Calculated properties

- Mn3Sn in P63/mmc: PBEsol average DOS within approximately ±0.4 eV of the Fermi level 1.249 states/eV per atom, spin polarization ratio near the Fermi energy 31.88 %, largest single-site spin moment (m_max) 1.647 μB [experiment: ordered moment = 3 μB (for Mn, by neutron diffraction)]
- orthorhombic Na2LiSc6Nb3N12 in Fmm2: MACE-MPA-0 (machine-learned potential) V/N 11.5 Å³/atom
- rhombohedral La2PbI2 in R-3m, two-dimensional (2D) nanosheet, 1 layer: LDA energy of cleavage 0.12 J/m²
- HfO in P-62m: HSE03 V/N 12.4 Å³/atom